We ran DFT-HSE06 on KAlSiO4 [I-4] (-0.5% (001) biaxial strain) and found that its volume per atom is 15 Å³/atom. Measurements on unstrained KAlSiO4 (P63) find a volume of 14.32 Å³/atom (diffraction). We ran PET-OMAD-S+D3(BJ) (machine-learned potential) on C14H8O2 [P21/c] and found that its Hill shear modulus is 3.70 GPa, its Hill-averaged Young's modulus is 9.97 GPa and its polycrystalline Poisson's ratio ν (Hill average) is 0.348. We ran PET-MAD-S 1.6 (machine-learned potential) on Ta3W [Immm] and found that its volume per atom is 17 Å³/atom. We ran rVV10 on bromoform (CHBr3) [P63] (remark: doubtful) and found that its hole effective mass mh* harmonically averaged over directions is 1.204 m0. When MnFeCo2Pt6 [P21/m] is calculated with HISS (remark: not the ground state), the density of states N(E) averaged over approximately EF ± 0.4 eV is 0.317 states/eV per atom, the degree of spin polarisation around EF is -13.07 % and the highest spin moment of any atom is 4.360 μB. We ran SevenNet-0 (machine-learned potential) on zinc metasilicate [R3c] and found that its volume per atom is 9 Å³/atom. Measurements on ZnSiO3 (C2/c) find a volume of 11.05 Å³/atom (diffraction). When stannous sulfide [Pm-3m] is calculated with DFT-PBEsol, the density of states N(E) averaged over approximately EF ± 0.2 eV is 0.511 states/eV per atom and the ⟨vF⟩ is 6.615 10⁵ m/s. When Sn2TiSe3Te3 [P3m1] is calculated with DFT-HSE06, the density of states N(E) averaged over approximately EF ± 0.2 eV is 0.126 states/eV per atom.